Computed values

Hf8C3N3 (C2/m, monoclinic) | r2SCAN | calculated energy gap: 0.00 eV
ordered Ge0.25Si0.75O2 (Cmmm, orthorhombic) | PBE | calculated energy gap: 3.90 eV
nickel carbonate (R-3c, rhombohedral) | TASK | calculated energy gap: 2.68 eV
ZrPtSi (F-43m, cubic), -0.5% biaxial strain in the (001) plane | TASK | calculated energy gap: 1.62 eV
wurtzite AlAs (P63mc) | HSE06@PBE | calculated energy gap: 2.36 eV [observed: AlAs (cubic, F-43m): band gap = 2.16 eV (indirect)]
TiSnTeSSe2, sheet, +2% biaxial strain in its plane | PBEsol (remark: doubtful: the gap is so narrow that the bands may be crossed or inverted) | calculated energy gap: 0.07 eV
Ge7Sn (P3m1), +3% biaxial strain in the (0001) plane, other dimensions held | HSE06 (remark: doubtful: the step to a band edge, which was taken from another method's bands, may not hold here) | calculated energy gap: 0.00 eV [observed: Ge7Sn (alloy, Fd-3m): band gap = 0.49 eV (film, 4 K, photoluminescence peak)]
GaAl2P2As (P3m1, trigonal) | r2SCANh | calculated energy gap: 1.99 eV
Nb2S5 (I4/mmm), at 7.5 GPa | GFN1-xTB (tight binding) | calculated energy gap: 0.00 eV
ordered CdSe0.5Te0.5 (P3m1, trigonal), -1% uniaxial strain along [1-100] | HSE06 | calculated energy gap: 0.76 eV
YAlN2 (P4/mmm) | PW91 | calculated energy gap: 0.38 eV
diamond cubic silicon | PBE | calculated energy gap: 0.58 eV [observed: band gap = 1.11 eV (diamond, 298 K)]
HgSTe4 (Pmmn, orthorhombic), at 3 GPa | PBEsol | calculated energy gap: 0.00 eV
NbCrP (Pnma, orthorhombic) | LAK | calculated energy gap: 0.00 eV
Ba2Bi2O5 (P2_1/c, monoclinic), -1.2% biaxial strain in the (001) plane | PBE | calculated energy gap: 2.18 eV
CsScSeTe (Fmmm) | PBEsol | calculated energy gap: 1.47 eV
Cu3O4 (I4_1/amd, tetragonal) | HSEsol | calculated energy gap: 0.00 eV
BaAl2SnO6 (I-42m, tetragonal) | HSE06@PBE | calculated energy gap: 2.29 eV
rock-salt aluminum nitride | HSE06+D3(BJ) | calculated energy gap: 6.04 eV [observed: AlN (adamantine, P63mc): band gap = 6.2 eV (300 K)]
NbPI (P-6m2, hexagonal) | PBEsol | calculated energy gap: 0.00 eV
Cd4Sn2SiGeO12 (R3, rhombohedral), on the lattice of Zn4Sn2SiGeO12 | r2SCAN+rVV10 (remark: doubtful) | calculated energy gap: 2.67 eV
arsenopyrite-type RuSbS, +0.75% uniaxial strain along [010] | GLLB-SC | calculated energy gap: 1.43 eV
Zr5C2N3 (R-3m), -2.4% biaxial strain in the (0001) plane | LDA | calculated energy gap: 0.00 eV
CaMg3H8 (Immm, orthorhombic) | PBE | calculated energy gap: 2.77 eV